Simulation summary

At the optB88-vdW level, Au₂PdAg (space group F4̄3m, no. 216) shows a V/N of 17.3 A^3/atom.

At the PBE+U level, Zn₄InFeO₇ (space group P6₃/mmc, no. 194) shows a V/N of 12.5 A^3/atom.

At the PET-MAD-S 1.6 (machine-learned potential) level, InGa₂Sb₃ (space group Imm2, no. 44) (+2% equibiaxial strain in (001)) shows a V/N of 31.5 A^3/atom.

According to MACE-MPA-0 (machine-learned potential), AlCu (space group Pm3̄m, no. 221) has a V/N of 13.2 A^3/atom. When AlCu (C2/m) is measured, the volume is 14.03 Å³/atom (diffraction).